First-principles data

GeSc2Se2Te2 in I-4m2 / SevenNet-0 (machine-learned potential) / volume: 26.6 Å^3/atom
M'-type yttrium orthotantalate, -2.25% biaxial strain parallel to (001) / LDA / volume: 11.4 Å^3/atom; vs measured: unstrained YTaO4 (P2/c): volume = 12.21 Å³/atom (diffraction)
2H-AgInO2 in P63/mmc / MACE-MPA-0 (machine-learned potential) / volume: 15.6 Å^3/atom; vs measured: AgInO2 (R-3m): volume = 14.63 Å³/atom (diffraction)
trigonal Pb3C2Ge in P3m1, trigonal / PBEsol / volume: 22.0 Å^3/atom
rhombohedral ScGaZnO4 in R3m, rhombohedral / CHGNet 0.3.0 (machine-learned potential) / volume: 11.7 Å^3/atom
cubic perovskite LN / BLYP / volume: 12.7 Å^3/atom; vs measured: LiNbO3 (R3c): volume = 10.63 Å³/atom (293 K, diffraction)
YAlO3 in Imma / PBEsol / volume: 10.1 Å^3/atom; vs measured: YAlO3 (P63/mmc): volume = 12.34 Å³/atom (diffraction)
rhombohedral ordered Mg0.5Cd0.5S in R3m, rhombohedral, +1.5% biaxial strain parallel to (10-10) / PBE / volume: 25.3 Å^3/atom